Computed values

ordered In<sub>0.5</sub>Ga<sub>0.5</sub>Sb (P3m1, #156) by mBEEF -> volume per atom 32.3 A^3/atom
WHf<sub>4</sub> (I4/m, #87) by MACE-MPA-0 (machine-learned potential) -> volume per atom 21.0 A^3/atom
Mg<sub>2</sub>Ba<sub>2</sub>As<sub>2</sub>O (I4/mmm, #139) by r2SCAN0 -> volume per atom 23.4 A^3/atom
CoPS (Pmn2<sub>1</sub>, #31), -2% uniaxial strain along [100] by PET-OMat-S (machine-learned potential) -> volume per atom 13.5 A^3/atom
GaAgTi (Amm2, #38) by DFT (LDA) -> volume per atom 15.6 A^3/atom
AlSbSiSe (P3m1, #156) by PBEsol+D3(BJ) -> volume per atom 25.0 A^3/atom
SnAu<sub>4</sub>Lu (P6/mmm, #191) by DFT-HSE06 -> volume per atom 20.3 A^3/atom
CdSrF<sub>4</sub> (I4<sub>1</sub>/a, #88) by PET-MAD-S 1.6+D3(BJ) (machine-learned potential) (remark: doubtful) -> volume per atom 14.4 A^3/atom
Ga<sub>2</sub>CaSi<sub>2</sub> (P-3m1, #164) by r2SCAN+rVV10 -> volume per atom 20.7 A^3/atom
ZnPt<sub>2</sub>CaSr (Imm2, #44) by AM05 -> volume per atom 21.8 A^3/atom
RbNaTeBr6 (P312) by PET-MAD-S 1.6 (machine-learned potential) -> volume per atom 39.3 A^3/atom
rhombohedral Bi (R-3m, #166), +1.6% biaxial strain in the (11-20) plane by mBEEF -> volume per atom 35.5 A^3/atom [observed: unstrained Bi (R-3m): volume 34.99 Å³/atom (4 K, diffraction)]